DFT results

In6WO12 (space group R-3), -3.6% uniaxial strain along [0001]
functional: r2SCAN
strain energy: 11.34 meV/atom
stress along the uniaxial loading direction (positive for tension): -8.334 GPa

Mg1 S1 (space group P4₂/mnm)
functional: HSE06
atomic volume: 24 Å³ per atom
expt.: Mg1 S1 (Fm-3m): volume = 17.61 Å³/atom (diffraction)

Na4Pt2S2TeSe (space group Cm)
functional: r2SCAN
ΔH_f: -0.9 eV/atom

Cu1 Si1 (space group Immm), P = 10 GPa
functional: r2SCAN+rVV10
N(E) within ~0.2 eV of E_F: 0.226 states/eV per atom

rhombohedral Bi₂Se₃ (space group R3̄m), -4.5% [0001] uniaxial strain, lateral dimensions fixed
functional: rVV10
minimum optical phonon frequency ω_min at the Γ point (imaginary modes negative): 44.83 cm⁻¹

Mg3 Pd6 Ti2 Zr1 (space group Immm)
functional: r2SCAN
atomic volume: 16 Å³ per atom

Br2 Rb1 (space group C2/m)
functional: PBEsol
Γ-point frequency of the computational cell's topmost phonon branch: 212.9 cm⁻¹

Rh7 V1 (space group Fm3̄m)
functional: rev-vdW-DF2
N(E) within ~0.2 eV of E_F: 0.998 states/eV per atom